Q: What does DFT (PBEsol) give for calcium monoaluminate (P21/m) (-1.6% biaxial strain in the (001) plane)?
A: The average volume per atom is 10.1 Å³/atom.
In experiments on unstrained CaAl2O4 (P21/c), the volume is 12.73 Å³/atom (diffraction).

Task: estimate the DFT (r2SCAN) result for In2GaAlSb4 (P3m1).
Answer: average volume per atom 32.1 Å³/atom

Task: estimate the DFT (LDA) result for antiperovskite Sr3SnO (Pm-3m).
Answer: average volume per atom 25.5 Å³/atom

Q: What does rVV10 give for CaBa2Br6 (R-3m)?
A: The average volume per atom is 37.7 Å³/atom.

Q: What does DFT (r2SCAN) give for Zr3NiO (Cmcm) (-0.75% biaxial strain in the (010) plane)?
A: The average volume per atom is 15.9 Å³/atom.

Q: What does DFT (PBEsol) give for indium sulphide (Imm2) (+2% uniaxial strain along [100])?
A: The average volume per atom is 25.8 Å³/atom.
When unstrained In2S3 (R-3c) is measured, the volume is 21.83 Å³/atom (diffraction).

Q: What does DFT (PBEsol) give for Mg2InAl3O8 (R-3m)?
A: The average volume per atom is 10.3 Å³/atom.

Q: What does DFT (PBEsol) give for RhAl3 (P63/mmc)?
A: The average volume per atom is 15.1 Å³/atom.

Task: estimate the SevenNet-l3i5 (machine-learned potential) result for CaAl2Te4 (P4/nbm) (+1% biaxial strain in the (001) plane).
Answer: average volume per atom 32.8 Å³/atom

Q: What does r²SCAN+rVV10 give for LaAgIn3 (I4mm)?
A: The average volume per atom is 25.2 Å³/atom.

Q: What does DFT (PBEsol) give for Si6GeC5 (P31m)?
A: The average volume per atom is 11.7 Å³/atom.

Q: What does rSCAN give for AlB4N5 (I-4) (+1.5% biaxial strain in the (001) plane)?
A: The average volume per atom is 6.8 Å³/atom.